- monoclinic NbCs2Br2I4 (110) surface (#12), 13.6 Å thin film: DFT (PBEsol) E_surf 0.10 J/m²
- orthorhombic TaLaN2O (#26): HSE06 hybrid DFT calculated direct gap E_g,dir 2.518 eV [lab value: TaLaN2O (alloy, Imma): band gap = 2.0 eV (optical measurement)]
- tetragonal In2B2PAs3 (#115): HSE06 hybrid DFT calculated electronic band gap 0.62 eV
- trigonal TaW3MoN5 (tantalum tungsten molybdenum nitride) (#156), neutral interstitial oxygen atom, simulation box of 40 atoms: TM average DOS within approximately ±0.4 eV of the Fermi level 0.436 states/eV per atom
- tetragonal Ga2S2Te (#109), tantalum incorporated on the gallium sublattice, 1 in every 16 substituted: r2SCAN meta-GGA ΔE_sub 1.75 eV
- tetragonal V3W3N4 (vanadium tungsten nitride) (#99), (110)-oriented surface, 8.2 Å thin film: HSE06 hybrid DFT workfunction 3.48 eV
- tetragonal La-Ni-In-Ga compound La2Ni4InGa3 (#115), neutral lanthanum self-interstitial, simulation box of 30 atoms: optPBE-vdW average DOS within approximately ±0.4 eV of the Fermi level 0.625 states/eV per atom
- orthorhombic MnZn2N3 (manganese zinc nitride) (#36): PBEsol+DMFT (remark: not the ground state) maximum dynamically screened moment of a d shell in the paramagnetic state 1.791 μ_B, largest instantaneous d-electron local moment 2.373 μ_B
- hexagonal HfTe (hafnium telluride) (#187), (11-20)-oriented surface, 7.4 Å thin film: r2SCAN meta-GGA average nearest-neighbor distance 2.837 Å, z_max − z_min of the slab's atomic positions 6.366 Å, separation of the closest pair of atoms 2.799 Å
- ZnGeSn2O6 (R3): HSE06 hybrid DFT calculated widest DOS gap near the Fermi level E_F 2.108 eV, calculated highest occupied to lowest unoccupied eigenvalue gap 2.108 eV
- YHfPt4Ga2 (P-6m2), (11-20) surface, 6.4 Å film: HSE06 hybrid DFT (remark: doubtful: it includes the strain energy of another functional's geometry) E_surf 1.65 J/m²
- hexagonal Nb2CN (#187), neutral antisite nitrogen on the carbon sublattice, simulation box of 32 atoms: r2SCAN meta-GGA average DOS within approximately ±0.4 eV of the Fermi level 0.364 states/eV per atom